1. CaMoO4, slab cut parallel to the (001) plane, thickness ≈ 8 Å, Se substituted for the outermost O: DFT (LDA) calculated band gap 0.9 eV
2. AlIn3Sb3N [R3m]: MS2 calculated band gap 0.0 eV
3. Rb2AgInCl6 double perovskite: PBE+D3 calculated band gap 1.0 eV
4. As2Sb2SeTeS4, 2D slab: PBEsol+D3(BJ) calculated band gap 0.5 eV
5. scheelite ZrGeO4, (001) slab, film 10.5 angstroms in thickness: HSE06@PBE calculated band gap 5.8 eV
6. NbWGe2Si2 [C2/m], (100) surface, 16.3 Å film: r²SCAN+rVV10 calculated band gap 0.0 eV
7. hafnon (HfSiO4): DFT (LDA) calculated band gap 5.1 eV [measured: HfSiO4 (amorphous): band gap 6.0 eV]
8. LuNi2B2C [I4/mmm], (100) slab, film 5.1 angstroms in thickness: DFT (PBEsol) calculated band gap 0.0 eV [measured: bulk LuNi2B2C (I4/mmm): band gap 0 eV (a metal, no gap)]
9. TiPt3, slab cut parallel to the (111) plane, thickness ≈ 9 Å, In substituted for the outermost Pt: DFT (PBE) calculated band gap 0.0 eV
10. ScAl2Ru3 [P-3m1]: LAK calculated band gap 0.0 eV
11. HfZrO4 [Pmmn], (100) slab, film 3.6 angstroms in thickness: rev-vdW-DF2 calculated band gap 3.6 eV
12. Li2HCl [R-3m], (11-20) slab, film 8.3 angstroms in thickness: DFT (PBEsol) calculated band gap 3.4 eV
13. γ-P3N5, (100) slab, film 6.5 angstroms in thickness: DFT (PBEsol) calculated band gap 0.0 eV [measured: P3N5 (amorphous): optical gap 5.1 eV (film, approximate value)]
14. Ge5Si [Imm2], (010) slab, H-terminated 18.2 Å slab: HSE06@PBE calculated band gap 1.0 eV
15. c-BP, (110) slab, film 20.8 angstroms in thickness: hybrid DFT (HSE06) calculated band gap 1.2 eV [measured: bulk BP (F-43m): band gap 2.0 eV (298 K)]
16. HfSn3S8 [C2/m], 2D slab, 1-layer slab: r²SCAN+D3(BJ) calculated band gap 1.2 eV
17. Al2SSe, sheet: HSE06+D3(BJ) calculated band gap 2.8 eV
18. CdZnSeTe [R3m], (11-20) surface, 4.4 Å film: HSE06@PBE calculated band gap 2.8 eV
19. vacancy-ordered double perovskite Cs2WCl6, (110) slab, film 14.3 angstroms in thickness: DFT (PBEsol) calculated band gap 0.0 eV
20. rutile HfO2 [P42/mnm]: DFT (LDA) calculated band gap 3.7 eV [measured: HfO2 (phase not stated): band gap 5.65 eV (300 K)]
21. TiP-type HfAs, (11-20) slab, film 7.5 angstroms in thickness: DFT (PBEsol) calculated band gap 0.0 eV
22. zincblende AlSb, (110) slab, film 8.8 angstroms in thickness: DFT (r2SCAN) calculated band gap 1.1 eV [measured: bulk AlSb (F-43m): band gap 1.6 eV (300 K)]
23. PdNiGe [P4/nmm], (100) slab, film 7.2 angstroms in thickness: DFT (PBEsol) calculated band gap 0.0 eV
24. Zr3SnSi4S2O14 [Pm]: HSE06@PBE calculated band gap 3.1 eV
25. rosiaite-type CaSb2O6: HSE06@PBE calculated band gap 4.6 eV [measured: band gap 3.6 eV (layered structure)]
26. pyrite-type CdSe2 [Pa-3]: DFT (PBEsol) calculated band gap 0.5 eV
27. In4S3Te3 [Cm], sheet, 1 layer: PBE+D3(BJ) (remark: doubtful: the gap is so narrow that the bands may be crossed or inverted) calculated band gap 0.1 eV
28. Li2NbBiO6 [R-3], (11-20) slab, film 10.4 angstroms in thickness: HSE06@PBE calculated band gap 2.4 eV
29. Hf2ZrTiO8 [I-4]: DFT (PBEsol) calculated band gap 3.4 eV
30. GeSi2 [P3m1], (11-20) slab, H-terminated 3.9 Å slab: rSCAN calculated band gap 2.4 eV
31. Bi3SbTe6 [Cm]: r²SCAN+D4 calculated band gap 0.3 eV
32. Al3GaO6 [Cm]: HSE06@PBE calculated band gap 5.6 eV [measured: Al3GaO6 (alloy, R-3c): band gap 7.88 eV (film, XPS energy-loss onset)]